According to HSEsol, Be2Si2AsP3 (C2) has a calculated band gap of 1.54 eV.
At the LAK level, α-mercury sulfide shows a calculated difference between the direct and fundamental band gaps (LAK) of 0.04 eV.
According to r2SCAN+rVV10, LiHfON (P4/mmm) has a magnetization M of 0.00 μB/atom.
At the r²SCAN level, Rh4Sb3Te5 (R3) shows a G of 65 GPa and a modulus of elasticity of 164 GPa.
When Al4SiC4 (hexagonal, P63mc) is measured, the band gap is 2.4 eV (single crystal, UV-Vis-NIR transmittance). According to HSE06, Al4SiC4 (Pnma) has a calculated band gap of 2.03 eV.
At the r²SCAN level, Zr7Pt10 (Cmce) shows a G of 55 GPa and a modulus of elasticity of 152 GPa.
At the a fit to the RPA's screening (on r2SCAN's bands) level, Zn2GaO2N (Cmc21) shows a screening parameter of 1.40 Å⁻¹.
According to HSE06, CdBeS2 (Pna21) has a calculated direct gap Eg^dir of 3.64 eV.
According to r²SCAN, MgWRu2(221) surface (Fm-3m) has a specific surface energy of 2.86 J/m2.
According to r²SCAN, Nb3Ni2Si(111) surface (Fd-3m) (remark: on the NbNi side of (111), O next to Nb, H to Nb and Ni) has a r2SCAN E_act for H2O_ads dissociation of 0.21 eV, a r2SCAN saddle-point energy for H2O dissociation of -0.869 eV and a r2SCAN final-state (FS) energy of H2O split into neighbouring adsorbates of -2.52 eV.
At the HSE06 level, ZrGe2O6 (P-31m) shows a calculated band gap of 5.37 eV.
At the r²SCAN level, MnFe5Ga4 (Pmmm) shows a magnetization M of 0.00 μB/atom.
At the r2SCANh level, Ba8Pt8Te8SO47 (P1) shows a ΔEf of -1.52 eV atom⁻¹.
According to r²SCAN, lanthanum borogermanate stillwellite (P31) has a G of 65 GPa and a modulus of elasticity of 169 GPa.
At the r²SCAN level, Li32Ta31WO64 (Cm) (remark: the magnetic order is undecided) shows a magnetization M of 0.01 μB/atom.
According to r2SCAN with independent particles and HSE06's gap, potassium metatitanate (K2TiO3) (Cmcm) (gap: HSE06, wavelength: 589, thickness: 500) has a polarization anisotropy of the absorption onset of 0.92 eV, an α at λ = 589 nm of 0.00 per μm, a theoretical maximum solar cell efficiency for a film 500 nm thick of 0.0 %, a high-frequency dielectric constant ε∞ in the independent-particle approximation of 3.18 and a νd of 36.3.
At the RPBE level, Pd5Ge2(110) surface (C2/c) shows a work function φ of 4.45 eV.
According to r²SCAN, CaMg2F6 (P-31m) has a crystal density of 3.00 g cm⁻³, a formation energy with respect to competing phases of 25 meV/atom and a cohesion energy of 5.14 eV atom⁻¹.
According to r2SCAN+rVV10, GeC6As2H18Cl4(11-2) surface (P21/c) has a specific surface energy of 0.15 J/m2.
According to the study of a defect (r2SCAN, against HSE06's band edges), the Cl interstitial (Cl_i) in Hf3ZrO8 (P-1) has a defect formation energy (DFE) with EF at the center of the band gap, under defect-favoring growth conditions of 4.77 eV and a formation energy of the interstitial with the Fermi level at midgap, referenced to the pure element of 3.57 eV.
At the r2SCAN+U+rVV10 level, RbKMnCl4 (P21/m) (remark: the magnetic order is undecided) shows a maximum magnetic moment on an individual atom of 4.30 μB, a magnetization of 0.00 T and a lowest energy among non-FM spin configurations, referenced to FM of 0.0 meV per magnetic atom.
At the r2SCAN+rVV10 level, the (130) surface of Ag2ZnGeTe3S (Cm) (against: water) shows a VBM depth below vacuum (semi-local functional) of 4.74 eV and an E_vac − E_CBM (semilocal DFT) of 4.61 eV.
According to r²SCAN, CaPd4Ge2(211) surface (P42/mnm) has a work function φ of 4.18 eV.
According to HSE06+D3, HgCdO2 (C2/m) has a ΔEf of -0.70 eV atom⁻¹.
At the r²SCAN level, the (10-12) surface of Hf2MoC3 (P-3m1) shows a work function φ of 3.63 eV.
At the r²SCAN level, Nb3GaN(131) surface (Cmcm) shows a specific surface energy of 2.12 J/m2.
According to the study of a defect (r2SCAN, against HSE06's band edges), a substitutional Cu impurity at the Mg site (Cu_Mg) in magnesium heptaboride (MgB7) (Imma) has a defect formation energy (DFE) with EF at the center of the band gap, under defect-favoring growth conditions of 1.22 eV.
At the r²SCAN level, Gd3InTa12O36 (Cm) shows an atomic volume of 12.4 A^3/atom.
According to HSE06, NaCl-type barium polonide has a calculated direct gap Eg^dir of 2.54 eV and a calculated band gap in the presence of spin-orbit coupling of 1.26 eV.
At the r2SCANh level, a neutral O monovacancy (V_O) in Y3InO6 (R-3) shows a M_tot(with vacancy) − M_tot(pristine) of 0.00 μB.
According to r²SCAN, Zr3N(11-26) surface (R-3c) has a specific surface energy of 2.02 J/m2.
At the r²SCAN level, Tm2Be2GeO7(211) surface (P-421m) (remark: may be polar) shows a specific surface energy of 1.56 J/m2.